DFT results

Compound & Symmetry & Case & Method & Remark & Result & expt. \\
\hline
C20H14F4O4 & P-1 & 0.5 GPa & r²SCAN+D3(BJ) & - & average volume per atom 9.5 Å3/atom & C20H14F4O4 (P-1) at ambient pressure: volume = 10.56 Å³/atom (203 K, diffraction) \\
Pt4CaSrSb4 & P4mm & under biaxial strain of +4.5% in the (001) plane, other dimensions fixed & OFR2 & doubtful & DOS near EF (about ±0.2 eV) 0.529 states/eV per atom; E_strain 50.91 meV/atom & - \\
CoGaAl2 & Cmcm & - & HSE03 & - & calculated bandgap energy 0.00 eV & - \\
Ti4RuCo4Ni & P4/mmm & -0.75% biaxial strain in the (001) plane & r²SCAN & - & DOS near EF (about ±0.2 eV) 0.899 states/eV per atom; E_strain 2.254 meV/atom; average in-plane stress (σxx + σyy)/2 (tensile > 0) -3.178 GPa & - \\
PbAu7 & Fm-3m & - & HSE06 & - & ΔEf 0.05 eV atom⁻¹ & - \\
Ni4AuSr & P-6m2 & - & r²SCAN & - & DOS near EF (about ±0.2 eV) 0.797 states/eV per atom; spin polarisation of the electronic states near the Fermi level -66.18 %; highest spin magnetic moment among all atomic sites 0.588 μB & - \\
TaPtS2Se2 & Pm & - & vdW-DF-cx & - & DOS near EF (about ±0.2 eV) 0.526 states/eV per atom & - \\
K2MnS2 & Ibam & -1.5% uniaxial strain along [100] & MACE-MPA-0+D3(BJ) (machine-learned potential) & - & average volume per atom 26.7 Å3/atom & unstrained K2MnS2 (Ibam): volume = 27.06 Å³/atom (diffraction) \\
Ta2O5 & Pbam & - & GLLB-SC & - & calculated bandgap energy 5.43 eV & Ta2O5 (Amm2): band gap = 4.0 eV (powder, diffuse reflectance) \\
rocksalt TiC & Fm-3m & [110] axis strained uniaxially by -1% & LAK & - & DOS near EF (about ±0.2 eV) 0.118 states/eV per atom & - \\
BiFeCu & P4/nmm & - & r²SCAN & - & bulk modulus 75 GPa & - \\
Al3AgNiPtZr3 & P-62c & - & r²SCAN & - & average volume per atom 17.4 Å3/atom & - \\
Pb3Ti2 & Fdd2 & - & GGA-PBEsol & - & average volume per atom 22.8 Å3/atom & - \\
AlZnIr2 & Fm-3m & - & r²SCAN & doubtful & DOS near EF (about ±0.4 eV) 0.232 states/eV per atom & - \\
Mo2N & I41/amd & +2.4% shear strain between [110] and [001] & SCAN & - & DOS near EF (about ±0.2 eV) 0.654 states/eV per atom & - \\
Ru3V & Pm-3m & - & MS-PBEl & - & ΔEf -0.10 eV atom⁻¹ & - \\
Y6Sb5S & C2/m & - & r²SCAN & - & DOS near EF (about ±0.4 eV) 0.195 states/eV per atom & - \\
Cu2NiSc2 & I4/mmm & - & HSE06 & without LO-TO splitting & highest phonon wavenumber at q = 0 (without LO–TO splitting) 279 cm⁻¹ & - \\
CsKLiSb & P21/m & - & GGA-PBEsol & - & average volume per atom 37.6 Å3/atom & - \\
Ta3Zn2O8 & C2/m & - & MACE-MPA-0 (machine-learned potential) & - & bulk modulus 108 GPa & - \\
MnLa2KO5 & Immm & two-up, one-down spin sequence & LDA & - & calculated bandgap energy 0.00 eV & - \\
MgCdCu3Al & P63mc & - & PET-OMAD-S (machine-learned potential) & without LO-TO splitting & highest phonon wavenumber at q = 0 (without LO–TO splitting) 375 cm⁻¹ & - \\
MoTiSnS6 & P3m1 & - & rev-vdW-DF2 & - & ΔEf -0.85 eV atom⁻¹ & - \\
CrInCs2I6 & Fm-3m & - & HSE06 & not the ground state & average volume per atom 44.2 Å3/atom & - \\
CuNi3S4 & P-43m & - & GGA-PBEsol & - & DOS near EF (about ±0.2 eV) 0.934 states/eV per atom; isotropic shear modulus μ (Hill approximation) 21.78 GPa; Young's modulus (Voigt–Reuss–Hill average) 57.65 GPa; C11 98.08 GPa; C12 32.70 GPa; C44 16.50 GPa & - \\
MgBeZn2O4 & I-42m & - & HSE06 & - & calculated smallest valence-to-conduction band gap at the same k-point 3.930 eV; mh* (harmonic average over directions) 0.915 mₑ & - \\
Hg3PbTe4 & Pm & - & r²SCAN & doubtful: a label or description may not fit the structure that was computed & DOS near EF (about ±0.4 eV) 0.218 states/eV per atom; configurational energy (Amm2 ordering taken as zero) -0.003 meV/atom & - \\
2H-NiBaO3 & - & +1% equibiaxial strain in (11-20) & PET-OMAD-S+D3(BJ) (machine-learned potential) & - & average volume per atom 12.8 Å3/atom & unstrained NiBaO3 (P63/mmc): volume = 13.20 Å³/atom (diffraction) \\
Y2LaCaTe4 & Cmmm & - & TM & - & DOS near EF (about ±0.4 eV) 0.531 states/eV per atom; configurational energy (P2/m ordering taken as zero) 18.65 meV/atom & - \\
NiFe2Mn & P4/mmm & - & MACE-MPA-0 (machine-learned potential) & - & bulk modulus 153 GPa & - \\
Co2MnNi6 & C2/m & - & HSE06 & - & DOS near EF (about ±0.2 eV) 0.250 states/eV per atom; spin polarisation of the electronic states near the Fermi level -9.01 %; highest spin magnetic moment among all atomic sites 4.021 μB & - \\
InSb & C2/m & - & PET-MAD-S 1.6 (machine-learned potential) & doubtful: it relaxed to a cell whose proportions differ from the given one's by over 8% & ΔEf 0.13 eV atom⁻¹ & InSb (F-43m): formation enthalpy = -7.44 kcal/mol (298 K) \\